crystal; symmetry; case; theory; remark; result; measured
In3GaAs2Sb2; P-4m2; +0.75% biaxial strain in the (001) plane; GGA-PBE; -; theoretical E_gap 0.00 eV; -
BiCoS3; P4mm; -1% uniaxial strain along [001]; GGA-PBEsol; -; cell volume per atom 19.4 Å^3/atom; -
Ca2Pd2Ge; Fdd2; +0.5% biaxial strain in the (100) plane; CHGNet 0.3.0 (machine-learned potential); -; cell volume per atom 21.8 Å^3/atom; -
Al3PAs2; Imm2, no. 44; -; GGA-PBEsol; doubtful; CBM effective mass 0.31 m₀; -
CaSrHfSnO6; Pmmm; -; HSE06@PBE; -; theoretical E_gap 5.34 eV; -
MoSeS; C2/m; +2% biaxial strain in the (100) plane, other dimensions held; LDA; -; "hole effective mass (harmonic mean over directions) 0.722 m₀; strain energy 11.98 meV per atom; mean biaxial stress (tension positive) 5.022 GPa"; -
HfWSiPd; Pmmm, no. 47; fixed HfWSiGe cell; PET-OMAD-S (machine-learned potential); without LO-TO splitting; top zone-centre optical mode 316 cm^-1; -
NbMoTe4; -; sheet, biaxial strain ε_∥ = +2%; CHGNet 0.3.0 (machine-learned potential); -; "strain energy 5.800 meV per atom; mean in-plane 2D stress (positive = tensile) 0.987 N/m"; -
Ga2AlP3; P3m1, no. 156; -; GGA-PBE; -; cell volume per atom 21.2 Å^3/atom; -
Cu12Sn3Sb; Pmm2, no. 25; -; r²SCAN; -; "lattice parameter a 5.454 Å; lattice parameter b 8.521 Å; length of lattice vector c 4.882 Å; mass per unit volume 9.080 g cm⁻³; average nearest-neighbour interatomic distance 2.614 Å; distance from copper to the closest atom in its first coordination shell 2.576 Å"; -
InGaTe2; I222, no. 23; -; GGA-PBE; -; largest Ga–ligand distance in the first coordination shell 3.651 Å; -
Zr2Mo3Co; P63/mmc; -; GGA-PBE; -; cell volume per atom 17.2 Å^3/atom; -
TiV2NbSi8; Pmm2, no. 25; biaxially strained by +2% in the (001) plane; r²SCAN; -; cell volume per atom 14.0 Å^3/atom; -
CoPt3Ni2Cu6; Pmm2, no. 25; biaxially strained by -2.4% in the (100) plane; GGA-PBEsol; -; "lattice parameter a 2.700 Å; lattice parameter b 12.41 Å; length of lattice vector c 4.279 Å; mass per unit volume 13.24 g cm⁻³; average nearest-neighbour interatomic distance 2.493 Å; distance from nickel to the closest atom in its first coordination shell 2.484 Å"; -
L12 YIn3; -; -; PET-OMAD-S (machine-learned potential); -; cell volume per atom 23.8 Å^3/atom; volume = 24.33 Å³/atom (diffraction)
MoW2N3; I4/mmm; at 2 GPa; r²SCAN; -; "lattice parameter a 2.893 Å; length of lattice vector c 14.65 Å; mass per unit volume 13.69 g cm⁻³; average nearest-neighbour interatomic distance 2.119 Å; distance from tungsten to the closest atom in its first coordination shell 2.156 Å; largest W–ligand distance in the first coordination shell 2.235 Å"; -